Calculated properties

| compound | symmetry | system | lab value | theory | remark | result |
|---|---|---|---|---|---|---|
| VFeTe4 | P-6m2 | neutral vacancy on the tellurium sublattice (next to 3 V), supercell of 24 atoms | - | rev-vdW-DF2 | - | DOS near EF (about ±0.4 eV) 0.779 states/eV per atom; DOS spin polarization near EF -8.26 %; cell spin magnetic moment 7.391 μ_B; largest on-site spin moment 1.795 μ_B |
| PbF2 | Fm-3m | (111) surface, 10.4 Å film | - | DFT-PBE | - | average nearest-neighbor distance 2.515 Å; slab thickness between the outermost nuclei 8.251 Å; min. internuclear distance 2.501 Å |
| Pt3NaB | P6/mmm | palladium incorporated on the platinum sublattice, substitution level 1/18 | - | DFT (r2SCAN) | - | lattice constant a 5.559 Å; cell length c 5.521 Å; average distance from the dopant site to its 2 nearest neighbors 2.180 Å; volumetric strain based on volume per atom -0.001 % |
| Cu (111) surface | - | slab thickness = 22.6 Å | Cu (Fm-3m): mean surface energy 1.65 J/m² (solid-vapour) | PW91 | doubtful: it includes the strain energy of another functional's geometry | E_surf 1.28 J/m2 |
| w-BN | - | oxygen incorporated on the nitrogen sublattice, substitution level 1/18 | - | DFT-PBEsol | - | lattice constant a 2.548 Å; cell length c 4.213 Å; average distance from the dopant site to its 4 nearest neighbors 1.664 Å; volumetric strain based on volume per atom 0.609 % |
| Ni4Co2Fe (11-20) surface | R-3m | slab thickness = 3.7 Å | - | DFT-PBEsol | - | E_surf 2.74 J/m2 |
| CuTi | Amm2 | - | - | DFT-PBE | - | DOS near EF (about ±0.4 eV) 1.022 states/eV per atom |
| VTiP2Te6 | C2 | - | - | DFT (LDA) | doubtful: it includes the strain energy of another functional's geometry | formation energy -0.10 eV atom⁻¹ |
| La2Pd4AsP3 | Amm2 | - | - | LAK | - | DOS near EF (about ±0.4 eV) 0.291 states/eV per atom |
| Al2Ga2SbAs3 | R3m | - | - | DFT-PBE | - | lattice constant a 4.142 Å; cell length c 40.55 Å; ρ 4.464 g/cm³; average nearest-neighbor distance 2.505 Å; min. internuclear distance 2.484 Å |
| rock salt MgS (001) surface | - | slab thickness = 12.9 Å | - | DFT (r2SCAN) | - | electron affinity χ 2.35 eV |
| Na4SSe (101) surface | P4/mmm | slab thickness = 3.8 Å | - | DFT-PBEsol | - | IP 3.95 eV |
| Al2Ga2InYN6 | P1 | - | - | rev-vdW-DF2 | - | hole eff. mass (directional harmonic avg.) 1.318 m_0; ΔH_mix relative to YGaAlN3 (P21) and InGaAlN3 (P21) 2.730 meV atom⁻¹ |
| α-quartz SiO2 | P3221 | - | SiO2 (P42/mnm): optical gap 8.75 eV (single crystal, 290 K, optical absorption threshold) | HSE06@PBE | - | calculated Eg (direct) 7.985 eV |
| B4SbAs3 | P-43m | - | - | DFT-PBEsol | - | V/N 14.9 Å³/atom |
| GaP (110) surface | - | slab thickness = 3.9 Å | ionisation energy 6.01 eV ((110) face) | r2SCAN+rVV10 | - | IP 5.82 eV |